Calculated properties

Rb3OsO4 [I4/mmm]; DFT (PBEsol); near-E$_F$ spin polarization: 99.15 %; largest single-site spin moment (m$_{max}$): 0.604 μ_B
rhombohedral Ca$_4$Ni$_4$Si$_3$Ge [No. 146], constrained to the Ca$_4$Pt$_4$Si$_3$Ge lattice; HSE06 hybrid DFT; computed energy gap: 0.00 eV
monoclinic Ag$_2$SrCaMg$_2$Si$_2$N$_6$ [No. 5]; DD-r2SCANH; computed energy gap: 2.81 eV
CsCrAs2S7 [C2]; DFT-LDA (remark: not the ground state; doubtful: it includes the strain energy of another functional's geometry); formation energy from the elements: -0.41 eV per atom
tetragonal FeRh$_2$In$_3$ [No. 123]; r2SCAN meta-GGA (remark: not the ground state); magnetic moment: 0.41 μ_B/atom
SbInO3 [Pnma]; PBEsol+D3; cell volume per atom: 13.3 Å3/atom
Hf3V2In3 [Immm]; DFT (PBEsol); lowest ω$_{opt}$(Γ) (< 0 if imaginary): 59.84 cm^-1
Ta3MoSi2 [Fmm2]; WC; average DOS within approximately ±0.2 eV of the Fermi level: 0.796 states/eV per atom
monoclinic Ba$_2$La$_2$O$_5$ [No. 14], +1.5% (001) biaxial strain, out-of-plane dimension fixed; r2SCAN meta-GGA (remark: doubtful); harmonic average of the effective mass of holes over crystal directions: 3.699 m₀
monoclinic CoPtPd$_2$Si$_4$ [No. 6]; r2SCAN meta-GGA; cell volume per atom: 14.0 Å3/atom
monoclinic Cr$_6$Al$_2$GaB$_6$ [No. 12]; r2SCAN meta-GGA (remark: doubtful: it includes the strain energy of another functional's geometry); formation energy from the elements: -0.32 eV per atom
monoclinic ordered Sn$_{1.5}$Si$_{1.5}$N$_4$ [No. 6]; HSE06 hybrid DFT; electron effective mass: 0.32 m₀
orthorhombic AsTe [No. 63]; SevenNet-l3i5 (machine-learned potential) (remark: doubtful: it includes the strain energy of another functional's geometry); formation energy from the elements: 0.16 eV per atom
cubic LaPt$_3$ [No. 221]; DFT (PBEsol); cell volume per atom: 18.1 Å3/atom [measured: volume 16.91 Å³/atom (diffraction)]
rhombohedral Ti$_2$MnCoSb$_2$ [No. 160]; SevenNet-0 (machine-learned potential); incompressibility: 118 GPa
tetragonal RuPd$_3$Ge$_2$Si$_2$ [No. 99]; DFT (PBEsol); formation energy from the elements: -0.49 eV per atom